DFT results

PBEsol run on Ni3CoGeSi3 in No. 6, in the CoPt3GeSi3 lattice finished: density of states within about 0.2 eV of the Fermi energy = 0.402 states/eV per atom
SCAN0 run on SiSn in No. 216, +0.75% (111) biaxial strain finished: volume per atom = 26.9 Å³ per atom
AM05 run on SnO2 in No. 87 finished: conduction-band effective mass = 0.30 mₑ [experimental value: SnO2 (P42/mnm): electron mass = 0.3 m_e (density-of-states)]
r2SCAN+D3(BJ) run on rhombohedral ErOF finished: magnetization M = 1.00 μB per atom
PET-MAD-S 1.6 (machine-learned potential) run on MoNiAg2Al6 in Amm2, -3% uniaxial strain along [100] finished: strain-induced change in total energy = 7.208 meV atom⁻¹, applied uniaxial stress (σ > 0 for tension) = -4.567 GPa
HSE06 run on SnHg2SiP4 in No. 42 (remark: doubtful: it includes the strain energy of another functional's geometry) finished: configurational energy (I-4 ordering taken as zero) = 47.46 meV atom⁻¹
PET-MAD-S 1.6 (machine-learned potential) run on In2Al3AsP4 in R3m finished: lowest q = 0 optical phonon frequency ν_opt (minus sign if imaginary) = 40.00 cm^-1
HSE06 run on AlTlMgTe4 in No. 82 finished: computed VBM–CBM gap = 1.21 eV
PBEsol run on Cu2HPO4 in No. 1 finished: crystal density = 3.961 g cm⁻³, mean nearest-neighbour (NN) spacing = 1.485 Å, lattice parameter a = 4.443 Å, length of lattice vector b = 4.835 Å, c-axis lattice parameter = 5.191 Å, average distance from the O site to its first coordination shell = 1.788 Å
PBEsol run on ZnHgTe2 in No. 156 finished: volume per atom = 31.2 Å³ per atom
LDA run on CrMn2Pt in Fm-3m (remark: doubtful) finished: volume per atom = 12.4 Å³ per atom
r2SCAN run on RhMgCa2O6 in No. 148 finished: formation energy = -2.22 eV per atom
optB88-vdW run on MgLi2I4 in No. 65 (remark: doubtful: it includes the strain energy of another functional's geometry) finished: formation energy = -1.51 eV per atom
SevenNet-l3i5 (machine-learned potential) run on ZrPt5Co2 in I4/mmm finished: lowest q = 0 optical phonon frequency ν_opt (minus sign if imaginary) = 53.14 cm^-1
r2SCAN+D3(BJ) run on C4H6Cl10Si4 in No. 2 finished: lowest q = 0 optical phonon frequency ν_opt (minus sign if imaginary) = 35.60 cm^-1
MACE-MPA-0 (machine-learned potential) run on SnPb3MgTe5 in No. 160, R3m-type order, 21% pairs of dissimilar atoms finished: volume per atom = 33.2 Å³ per atom
HSE06 run on In2Cu2CaS5 in No. 1 finished: computed VBM–CBM gap = 1.29 eV
WC run on Zn3Cd2Mg3O8 in No. 8, pressure: 3 GPa finished: conduction-band effective mass = 0.21 mₑ
MS-PBEl run on HgZnSc6N2 in No. 155 (remark: doubtful: it includes the strain energy of another functional's geometry) finished: formation energy = -1.06 eV per atom
HSE06 run on Nb in No. 227 finished: volume per atom = 18.4 Å³ per atom [experimental value: Nb (Im-3m): volume = 18.56 Å³/atom (diffraction)]
DD-r2SCANH run on Cs2YScSe4 in P-3m1, +3.6% biaxial strain in the (11-20) plane, other dimensions held finished: computed smallest direct gap = 3.403 eV
BEEF-vdW run on GaMn4C2As in No. 187, non-spin-polarized finished: density of states within about 0.2 eV of the Fermi energy = 1.178 states/eV per atom, energy relative to the FM-initialized state = 217.0 meV per Mn atom
r2SCAN run on Ti3MoC4 in R-3m finished: lattice parameter a = 3.057 Å, c-axis lattice parameter = 30.11 Å, crystal density = 5.878 g cm⁻³, mean nearest-neighbour (NN) spacing = 2.163 Å
SevenNet-l3i5 (machine-learned potential) run on Al4CuIr3 in No. 139, I4/mmm-type order, 50% pairs of dissimilar atoms finished: K_0 = 205 GPa